DFT results

BiTi₆Sb [P6̄m2, No. 187] by GGA-PBE -> a-axis length 5.930 Å, unit-cell edge length c 4.794 Å, density ρ 7.029 g/cc, nearest-neighbor distance averaged over all atoms 2.883 Å
BAlN₂ [P4̄m2, No. 115], -1.5% equibiaxial strain in (001) by GGA-PBEsol -> a-axis length 2.755 Å, unit-cell edge length c 4.176 Å, density ρ 3.449 g/cc, nearest-neighbor distance averaged over all atoms 1.681 Å, smallest first-neighbour distance of boron 1.627 Å, first-shell B bond distance (max.) 1.627 Å
HfTiNbN3 [I4mm] by GGA-PBEsol -> a-axis length 3.094 Å, unit-cell edge length c 13.15 Å, density ρ 9.532 g/cc, nearest-neighbor distance averaged over all atoms 2.124 Å
shandite In₂Co₃S₂ by GGA-PBEsol -> a-axis length 5.240 Å, unit-cell edge length c 13.38 Å, density ρ 7.370 g/cc, nearest-neighbor distance averaged over all atoms 2.284 Å, smallest first-neighbour distance of indium 2.620 Å, first-shell In bond distance (max.) 2.694 Å; vs measured: a = 5.317, c = 13.666 Å (diffraction)